Crystal, Space group, System, experiment, Method, Remark, Result
ZrTi3O8, "P-4m2, no. 115", -, -, PBE, -, a 3.861 Å; c-axis length 9.993 Å; volumetric mass density 4.045 g/cm3; mean nearest-neighbour distance 1.982 Å; minimum first-shell coordination distance d_min of Zr 2.027 Å; maximum distance from Zr to its first-shell neighbors 2.212 Å
InAlO3, "Cc, no. 9", +3% axial strain along [010] at fixed cross-section, -, HSE06@PBE, -, "calculated direct gap Eg,dir 3.790 eV"
La3YAl4O12, "Im-3m, no. 229", -, -, PBEsol, -, ΔEf -3.42 eV/atom
WSSe, -, "2D form, both in-plane lattice constants changed by +1%", -, PBEsol, -, "elastic strain energy 3.087 meV atom⁻¹; average in-plane stress σ2D (+ tensile, − compressive) 1.628 N/m"
antifluorite Li2Te, "Fm-3m, no. 225", under 0.5 GPa pressure, -, GW (G0W0@PBE), -, "calculated direct gap Eg,dir 4.613 eV"
InGa2As3, I-4m2, +1.6% biaxial strain in the (001) plane, -, PBEsol, -, lowest optical-branch frequency at the BZ center (negative for an imaginary mode) 56.72 cm⁻¹
GeBiSb3Te7, P3m1, -4.5% biaxial strain in the (11-20) plane, -, rev-vdW-DF2, -, (11-20) out-of-plane strain 2.905 %
MgMnGe, "P4/nmm, no. 129", -2.25% axial strain along [001] at fixed cross-section, "unstrained MgMnGe (P4/nmm): ordered moment = 3.3 μB (powder, for Mn, 2 K, neutron diffraction)", LAK, -, density of states N(E) averaged over approximately EF ± 0.2 eV 0.410 states/eV per atom; spin polarization near the Fermi level 2.56 %; maximum spin magnetic moment on a single atom 3.367 μ_B
Hg2AsCl, "P3m1, no. 156", keeping the Cd2AsCl lattice, -, PBE, -, lowest optical-branch frequency at the BZ center (negative for an imaginary mode) 13.20 cm⁻¹
LiAuSn2, P-3m1, "-1.5% uniaxial strain along [0001], other dimensions held", -, TPSS, -, density of states N(E) averaged over approximately EF ± 0.2 eV 0.351 states/eV per atom; Fermi velocity averaged over the Fermi surface 9.874 10⁵ m/s; uniaxial tensile stress (negative in compression) -0.925 GPa
Co2AgPd, "P2/m, no. 10", -, -, EAM (force field), without LO-TO splitting, top zone-centre optical mode 258 cm⁻¹
normal spinel MgAl2O4, -, "(001) biaxial strain, ε = -1.5%", "unstrained MgAl2O4 (spinel, Fd-3m): static permittivity = 8.4 (single crystal, 298 K, at 1 MHz)", PBEsol, -, total (electronic + ionic) dielectric constant 8.0